First-principles data

When BaIn4Se7 (space group Pc) is calculated with HSEsol, the calculated E_gap is 2.10 eV.
When GeSe (space group Cmcm) is calculated with DFT-HSE06, the calculated E_gap is 0.00 eV. Experimentally, GeSe (Pnma) has a band gap of 1.0 eV (single crystal, optical absorption).
We ran r2SCAN+rVV10 on CaGd2ThAs4 (space group P2/c) and found that its calculated E_gap is 0.00 eV.
We ran r2SCAN+rVV10 on Li2Mg4Pd4GeSb3 (space group Cmm2) and found that its calculated E_gap is 0.00 eV.
When TeSe2 (space group P-3m1) is calculated with r2SCAN+rVV10, the calculated E_gap is 0.15 eV.
We ran r2SCANh on Ba3CaMg5Bi6 (space group P31m) and found that its calculated E_gap is 1.48 eV.
When Al5Nb3O12 (space group P6_3/mmc) is calculated with DFT-HSE06, the calculated E_gap is 1.97 eV.
We ran DFT-HSE06 on LiSiBS4 (space group I-4) and found that its calculated E_gap is 3.99 eV.